Simulation summary

Q: What does PBE0@PBE give for Ge3Si3N8 [C2, no. 5] (-1% (010) biaxial strain)?
A: The theoretical min. direct gap is 5.411 eV.

Task: estimate the DFT-PBEsol result for L12 FeNi3 [Pm-3m, no. 221] (uniaxial strain ∥ [111]: +1.5%).
Answer: volume 10.7 Å^3/atom
Experiment gives unstrained FeNi3 (Pm-3m) a volume of 11.14 Å³/atom (diffraction).

Q: What does DFT-PBEsol give for In4P2AsSb [P-4m2, no. 115] (-0.75% (001) biaxial strain)?
A: The ΔE vs. the undeformed cell is 0.784 meV/atom and the average in-plane stress (tensile positive) is -0.586 GPa.

Task: estimate the LAK result for Ti2WN3 [Immm, no. 71].
Answer: theoretical band gap E_g 0.00 eV

Task: estimate the RPBE result for WAg [Pm-3m, no. 221].
Answer: D(E) averaged from about 0.2 eV below to about 0.2 eV above E_F 1.314 states/eV per atom and ⟨v_F⟩ 3.562 10⁵ m/s

Q: What does GFN1-xTB (tight binding) give for GeSi2 [Cm, no. 8] (+0.75% (001) biaxial strain)?
A: The volume is 22.9 Å^3/atom.

Task: estimate the PBE+D3(BJ) result for matlockite-type BiOI (-0.8% (001) biaxial strain).
Answer: static dielectric constant κ 37.4

Q: What does r2SCAN+D3(BJ) give for W2SeTe3 [P3m1] (at 4.5 GPa) (remark: without LO-TO splitting)?
A: The highest-frequency Γ mode without LO–TO splitting is 287 cm^-1.

Task: estimate the DFT-PBEsol result for orthorhombic ZrRuP (uniaxial strain ∥ [001]: +1%).
Answer: volume 15.0 Å^3/atom

Q: What does DFT-PBEsol give for Ge2Si [C2/m, no. 12]?
A: The volume is 21.9 Å^3/atom.

Task: estimate the DFT-r2SCAN result for β′-NbRu (+2.4% [110] uniaxial strain, lateral dimensions fixed).
Answer: D(E) averaged from about 0.2 eV below to about 0.2 eV above E_F 1.094 states/eV per atom and ⟨v_F⟩ 4.775 10⁵ m/s

Q: What does DFT-PBE give for Pt2Te2SeS [Pm, no. 6]?
A: The crystallographic density D_x is 9.204 g/cc, the average nearest-neighbour interatomic distance is 2.567 Å, the a is 5.169 Å, the lattice parameter b is 3.904 Å, the lattice parameter c is 6.763 Å and the cell angle beta (conventional cell) is 90.17 deg.

Q: What does PET-OMAD-S (machine-learned potential) give for TaNbC2 [R-3m] (-2.25% uniaxial strain along [1-100])?
A: The ΔE vs. the undeformed cell is 5.619 meV/atom and the tension-positive uniaxial stress is -7.307 GPa.

Q: What does EAM (force field) give for CoNiCu [Cm, no. 8]?
A: The bulk modulus B_0 is 147 GPa.

Q: What does DFT (LDA) give for alpha-GeSe [Pnma] (-1% biaxial strain in the (100) plane)?
A: The theoretical band gap E_g is 0.00 eV.
In the lab, unstrained GeSe (Pnma) shows a band gap of 1.2 eV (optical).

Task: estimate the PBE+D3(BJ) result for Zn2NCl [P3m1, no. 156] (-1% (0001) biaxial strain).
Answer: strain component in the direction normal to (0001) 0.488 %